Task: estimate the r2SCAN result for NaCl-type AgI.
Answer: volume 28.7 Å³/atom
In experiments on AgI (P6mm), the volume is 34.45 Å³/atom (diffraction).

Task: estimate the rev-vdW-DF2 result for Hf₃TaP₄ [P3m1].
Answer: density of states within about 0.2 eV of the Fermi level 0.322 states/eV per atom

Task: estimate the PBEsol result for ordered MgS₀.₅Se₀.₅ [P-4m2] (remark: without LO-TO splitting).
Answer: top optical phonon 326 cm-1

Q: What does r2SCAN give for PdAuSn4 [P4/mmm]?
A: The theoretical band gap is 0.00 eV.

Q: What does GW (G₀W₀@HSE06) give for Na₂CuSbS₄ [I-42m]?
A: The theoretical smallest direct gap is 2.193 eV.

Task: estimate the HSE06 result for B33 NiTi (-1.5% biaxial strain in the (001) plane, other dimensions held).
Answer: density of states within about 0.2 eV of the Fermi level 0.246 states/eV per atom, mean Fermi velocity 4.102 10⁵ m/s, energy relative to the unstrained cell 6.826 meV/atom and mean in-plane stress, positive in tension -5.804 GPa

Task: estimate the HISS result for In₂Ge₂S₇ [C2/m] (remark: doubtful: it relaxed to a cell whose proportions differ from the given one's by over 8%).
Answer: theoretical band gap 1.71 eV

Q: What does HSE06 give for Ta₂W₂Al [I4/mmm]?
A: The density of states within about 0.2 eV of the Fermi level is 0.592 states/eV per atom.

Task: estimate the MACE-MPA-0 (machine-learned potential) result for V₂RuNiSn₂ [I-42d].
Answer: bulk modulus 139 GPa

Q: What does PET-OMAD-S+D3(BJ) (machine-learned potential) give for ZrSe₅ [Cmcm] (-2.4% uniaxial strain along [001], other dimensions held) (remark: without LO-TO splitting)?
A: The top optical phonon is 301 cm-1.

Task: estimate the DD-RSH-CAM result for P4Se3 [Pnma] (on the lattice of As4Se3).
Answer: theoretical band gap 3.23 eV

Q: What does r2SCAN give for CuGaS₂ [P6₃/mmc]?
A: The density is 4.257 g/cm³, the mean distance to the nearest neighbour is 2.208 Å, the lattice constant a is 3.599 Å, the lattice constant c is 13.73 Å and the mean distance from the S site to its 4 nearest neighbours is 2.372 Å.
Experiment gives CuGaS2 (gallite, I-42d) a density of 4.35 g/cm³ (calculated from X-ray cell).

Q: What does optPBE-vdW give for Mg2SnGeO6 [R3]?
A: The energy of formation is -2.31 eV/atom.

Q: What does rVV10+SOC give for CsY₂TlS₄ [P-6m2]?
A: The bulk modulus is 48 GPa.

Task: estimate the r2SCAN result for KRbLaYTe₄ [P2/m].
Answer: volume 38.7 Å³/atom

Task: estimate the PBEsol result for LiSrIrH6 [F-43m].
Answer: elastic constant C11 79.26 GPa, elastic constant C12 25.47 GPa and elastic constant C44 -1.24 GPa

Task: estimate the r2SCAN result for Mg3ZnO4 [P-6m2] (at 1.5 GPa).
Answer: mean lattice thermal conductivity at 300 K 35.37 W/(m K), lattice thermal conductivity across the c axis at 300 K 31.85 W/(m K), lattice thermal conductivity along the c axis at 300 K 42.42 W/(m K) and mean lattice thermal conductivity at 300 K with a single isotope of each element 36.94 W/(m K)

Q: What does r2SCAN give for ordered Rb₀.₆K₀.₄I [Immm]?
A: The energy of formation is -1.78 eV/atom.

Q: What does BLYP give for CrS [P6₃/mmc] (remark: not the ground state; doubtful)?
A: The lowest optical phonon at the zone centre (negative if imaginary) is 126.0 cm⁻¹.

Q: What does TM give for Cu₃Ir [I4/mmm]?
A: The volume is 12.1 Å³/atom.

Task: estimate the M06-HF result for Cs₂YbCl₄ [I4/mmm] (at 4.5 GPa) (remark: 4f levels left out).
Answer: theoretical smallest direct gap 11.27 eV

Q: What does r2SCAN give for Cs₂K₂Cd₄AsP₃ [Cm] (at 0.5 GPa)?
A: The theoretical smallest direct gap is 0.592 eV.

Q: What does rMS-RPBEl give for Be₅Ti [P6/mmm]?
A: The energy of formation is -0.19 eV/atom.

Task: estimate the r2SCAN result for Fe₃Cu₄Ga [P4/mmm] (on the lattice of Fe3Co4Ga) (remark: without LO-TO splitting).
Answer: top optical phonon 307 cm-1

Task: estimate the PBEsol result for Rb₂NaAgTiSe₄ [C222].
Answer: volume 30.4 Å³/atom

Q: What does PBEsol+DMFT give for LaNiO₄ [P-1]?
A: The largest lasting moment of a d shell in the paramagnet is 1.052 μB and the largest instantaneous moment of a d shell is 1.360 μB.

Q: What does WC give for Cs₃RbAu₂P₂ [Pm]?
A: The mean electron mass is 0.35 m_e.

Task: estimate the r2SCAN result for KAuO₂ [Cmcm] (+0.75% biaxial strain in the (001) plane).
Answer: energy relative to the unstrained cell 0.455 meV/atom and mean in-plane stress, positive in tension 0.502 GPa

Q: What does PBEsol give for MoTiAl2 [P4/mmm] (remark: doubtful: the cell is unstable against strain in DFT)?
A: The elastic constant C11 is 146.3 GPa, the elastic constant C12 is 215.7 GPa, the elastic constant C13 is 103.1 GPa, the elastic constant C33 is 250.9 GPa and the elastic constant C44 is 112.1 GPa.

Q: What does PBEsol give for ZrScAg₂Ga₂ [C2/m]?
A: The density of states within about 0.4 eV of the Fermi level is 0.675 states/eV per atom, the highest zone-centre vibration of the computed cell is 245.8 cm⁻¹ and the energy of mixing from ScAgGa and ZrAgGa in the P63/mmc structure is 2.179 meV/atom.

Task: estimate the r2SCAN result for CaZn2 [Imma].
Answer: phonon-limited resistivity at 300 K 21.4 μΩ cm

Q: What does PBEsol give for Ba₂SrCaBi₂Br₂ [R3m]?
A: The shear modulus (Hill average) is 11.53 GPa, the Young's modulus (Hill average) is 30.37 GPa, the highest zone-centre vibration of the computed cell is 150.7 cm⁻¹, the energy of mixing from BaCaBiBr and BaSrBiBr in the R-3m structure is 5.549 meV/atom, the Poisson's ratio (Hill average) is 0.317 and the longitudinal speed of sound in a polycrystal is 2.887 km/s.